According to GW (G0W0 from r2SCAN), monoclinic C₇H₈N₄S (#4) (external pressure of 1 GPa) has a calculated smallest valence-to-conduction band gap at the same k-point of 4.986 eV.
According to HSE, rocksalt AlN (under uniaxial strain of +1.5% in the [001] direction) has a calculated smallest valence-to-conduction band gap at the same k-point of 7.145 eV, a hole effective mass (harmonic mean over directions) of 0.577 m_e, a strain-induced change in total energy of 2.003 meV per atom and a uniaxial stress σ (positive in tension) of 5.154 GPa. In the lab, AlN (F-43m) shows a smallest direct gap of 5.93 eV (film, spectroscopic ellipsometry).
According to GW (G0W0 from HSE06), rhombohedral ScB₆As₇ (#146) has a calculated smallest valence-to-conduction band gap at the same k-point of 2.677 eV.
According to r2SCAN0, trigonal Ga₅InAsP₅ (#156) has a calculated smallest valence-to-conduction band gap at the same k-point of 2.135 eV.
According to HSE, monoclinic Pb₂BaNa₂Te₄ (#12) has a calculated smallest valence-to-conduction band gap at the same k-point of 1.136 eV.
According to r2SCAN+D4, monoclinic C₇H₄Cl₂O (#4) (under biaxial strain of -3% in the (001) plane) has a calculated smallest valence-to-conduction band gap at the same k-point of 2.961 eV.
At the r²SCAN level, tetragonal CuCs₂BrCl₆ (#139) (+1.5% shear, axes [001] and [100]) shows a calculated smallest valence-to-conduction band gap at the same k-point of 0.771 eV.
According to r2SCAN-L, rhombohedral ordered Sr₂NBr₀.₅I₀.₅ (#166) has a calculated smallest valence-to-conduction band gap at the same k-point of 2.104 eV.
According to evGW@r2SCAN, beta-InSe (P63/mmc) (+1% uniaxial strain along [0001]) has a calculated smallest valence-to-conduction band gap at the same k-point of 1.629 eV. In the lab, InSe (P63/mmc) shows a band gap of 1.34 eV (as the energy of the lowest free exciton, at 17 K, by optical absorption, on a single crystal).
At the GW (G0W0 from r2SCAN) level, a two-dimensional crystal of Ge₂Bi₂S₅ (keeping the Ge₂Bi₂Se₅ lattice) shows a calculated smallest valence-to-conduction band gap at the same k-point of 1.174 eV.
At the LDA level, trigonal GeSi₅ (#164) shows a calculated smallest valence-to-conduction band gap at the same k-point of 0.957 eV.
At the HSE level, rhombohedral InHgN₃O₆ (#146) shows a calculated smallest valence-to-conduction band gap at the same k-point of 2.825 eV.
At the HSE06+D3(BJ) level, triclinic C₂₆H₁₇F₂NO₄ (#2) (external pressure of 4 GPa) (remark: doubtful: the cell isn't fully relaxed) shows a calculated smallest valence-to-conduction band gap at the same k-point of 3.631 eV.
At the HSE level, orthorhombic ZrSrO₃ (#63) shows a calculated smallest valence-to-conduction band gap at the same k-point of 5.094 eV.
At the AM05 level, rhombohedral ZnPb₄SeTe₄ (#160) shows a calculated smallest valence-to-conduction band gap at the same k-point of 1.226 eV.
According to rev-vdW-DF2, monoclinic As₂SO₂ (#5) has a calculated smallest valence-to-conduction band gap at the same k-point of 2.625 eV.
At the LDA level, rhombohedral InMg₂SbO₆ (#146) (under uniaxial strain of -2% in the [0001] direction) shows a calculated smallest valence-to-conduction band gap at the same k-point of 2.622 eV.
At the PBEsol+D3 level, triclinic C₄H₁₆B₅NO₁₁ (#1) (under biaxial strain of -0.75% in the (001) plane) shows a calculated smallest valence-to-conduction band gap at the same k-point of 5.751 eV.
At the rev-vdW-DF2 level, monoclinic C₄H₉N₇ (#11) shows a calculated smallest valence-to-conduction band gap at the same k-point of 4.987 eV.
According to GW (G0W0 from HSE06), orthorhombic ScOF (#59) has a calculated smallest valence-to-conduction band gap at the same k-point of 8.145 eV.
At the GGA-PBEsol level, tetragonal AlCd₂CuTe₄ (#121) shows a calculated smallest valence-to-conduction band gap at the same k-point of 0.800 eV.
At the HSE06+D3 level, trigonal Bi₃ScSb₂Se₉ (#156) shows a calculated smallest valence-to-conduction band gap at the same k-point of 0.676 eV.
According to PBE0-1/3, orthorhombic ordered Cd₀.₆Hg₀.₄Se₀.₈Te₀.₂ (#44) has a calculated smallest valence-to-conduction band gap at the same k-point of 1.738 eV.
According to HSE, GaAl5As4Sb2 (P3m1) (+1.8% shear strain between [0001] and [1-100]) has a calculated smallest valence-to-conduction band gap at the same k-point of 0.572 eV, a strain-induced change in total energy of 0.814 meV per atom and a stress in shear of 0.570 GPa.